Benchmark for Cu12Sb4S13 (I-43m)

### Volume
| source | value | notes |
|---|---|---|
| SCAN | 18.7 Å³/atom | calculated |
| PBE0 | 19.34 Å³/atom | calculated |
| LAK | 20.24 Å³/atom | calculated |
| r²SCAN-L | 19.11 Å³/atom | calculated |
| vdW-DF2 | 21.64 Å³/atom | calculated |
| HSEsol | 18.56 Å³/atom | calculated |
| OFR2 | 18.45 Å³/atom | calculated |
| r²SCAN | 18.87 Å³/atom | calculated |
| PBE+D3 | 18.32 Å³/atom | calculated |
| HSE06+D3 | 18.26 Å³/atom | calculated |
| GGA-PBEsol | 18.18 Å³/atom | calculated |
| RPBE | 20.21 Å³/atom | calculated |
| rev-vdW-DF2 | 18.97 Å³/atom | calculated |
| GGA-PBE | 19.33 Å³/atom | calculated |
| experiment | 19.00 Å³/atom | 295 K, diffraction |